DFT results

Q: What does r²SCAN give for monoclinic InVO2 (indium vanadium oxide) [C2/m]?
A: The density is 6.32 g/cm³, the energy above competing phases is 49 meV/atom, the cohesive energy is 5.18 eV/atom and the states at Fermi level is 0.32 per eV per atom.

Q: What does r²SCAN give for the (10-10) surface of YHf2N3 [P63mc]?
A: The work function is 2.9 eV.

Q: What does r²SCAN give for KBO2 [R-3c]?
A: The shear modulus is 15 GPa and the Young's modulus is 41 GPa.

Q: What does r²SCAN give for the (100) surface of rock-salt ScSe [Fm-3m]?
A: The surface energy is 0.4 J/m2.

Task: estimate the r²SCAN result for Y2Be2FeSi2O10 [P21/c].
Answer: density 4.40 g/cm³, energy above competing phases -8 meV/atom and cohesive energy 6.57 eV/atom
Experiment gives it a density of 4.4 g/cm³ (gadolinite, monoclinic, natural mineral).

Task: estimate the r²SCAN+rVV10 result for monoclinic Al2Te2Se [Cc].
Answer: density 4.31 g/cm³, energy above competing phases 20 meV/atom and cohesive energy 3.70 eV/atom

Task: estimate the RPBE result for the (100) surface of tetragonal BeCdSn2As4 (beryllium cadmium tin arsenide) [I-4].
Answer: adsorption energy of CO by RPBE -0.65 eV

Task: estimate the r²SCAN result for a neutral nitrogen vacancy (V_N) in tetragonal Ti4MoN4 (titanium molybdenum nitride) [I4/m].
Answer: change of the net moment by a vacancy 0.00 μB

Task: estimate the r²SCAN result for silver hollandite (AgMn4O8).
Answer: net moment 0.0 μB/atom

Q: What does r²SCAN give for Zr4GaC2 [P63/mmc]?
A: The density is 6.34 g/cm³, the energy above competing phases is 78 meV/atom, the cohesive energy is 6.61 eV/atom and the states at Fermi level is 0.31 per eV per atom.

Q: What does r²SCAN give for tetragonal Sc5Pt2Sb (scandium platinum antimonide) [I4/mcm]?
A: The shear modulus is 24 GPa and the Young's modulus is 67 GPa.

Task: estimate the r²SCAN result for CaCu5-type LaNi5 [P6/mmm].
Answer: shear modulus 63 GPa and Young's modulus 165 GPa
As measured, LaNi5 (P6/mmm) has a shear modulus of 55.5 GPa (single crystal) and a Young's modulus of 162.8 GPa (0 K, resonant ultrasound).

Task: estimate the r²SCAN result for the (001) surface of monoclinic Ni3ZnB2 (nickel zinc boride) [C2/m] (spin-restricted).
Answer: work function 3.7 eV

Task: estimate the r²SCAN result for orthorhombic intermetallic SrPd2Ga3 [Cmcm].
Answer: net moment 0.0 μB/atom

Q: What does r²SCAN+U give for monoclinic Ti2VO4 (titanium vanadium oxide) [C2/c]?
A: The energy of formation is -2.8 eV/atom.

Task: estimate the r²SCAN result for orthorhombic Tl2Cu2SnS4 (thallium copper tin sulfide) [Ibam].
Answer: density 6.31 g/cm³, energy above competing phases 35 meV/atom and cohesive energy 3.40 eV/atom

Task: estimate the r²SCAN result for tetragonal intermetallic Ti3Tc2Al [P4/mmm].
Answer: volume 15 Å³/atom

Task: estimate the r²SCAN result for hexagonal intermetallic Ru4Ir3 [P63/m].
Answer: volume 14 Å³/atom

Q: What does r²SCAN give for hexagonal intermetallic Zr2TcAl3(21-30) [P63/mmc]?
A: The surface energy is 1.9 J/m2.

Q: What does r²SCAN give for monoclinic HfZr32Te31 (hafnium zirconium telluride) [Cm]?
A: The largest atomic moment is 0.48 μB, the magnetisation is 0.00 T, the size of the spin polarisation at Fermi level is 0.00 % and the lead of parallel spins over the best other order is -8 meV per magnetic atom.

Task: estimate the the study of doping limits (r²SCAN+rVV10, against HSE06's band edges) result for trigonal SbSiTe3 [P-31m].
Answer: n-type doping limit below the conduction-band bottom 0.35 eV and p-type doping limit above the valence-band top -0.54 eV

Q: What does HSE give for monoclinic Ba2Sr(BO3)2 [C2/m]?
A: The calculated least direct gap is 5.33 eV.

Q: What does r²SCANh give for Mg7Zn4SnO12 [P3m1]?
A: The calculated band gap is 1.7 eV.

Task: estimate the r²SCAN result for ThZrC2 [R-3m].
Answer: density 8.97 g/cm³, energy above competing phases 137 meV/atom, cohesive energy 7.29 eV/atom and states at Fermi level 0.15 per eV per atom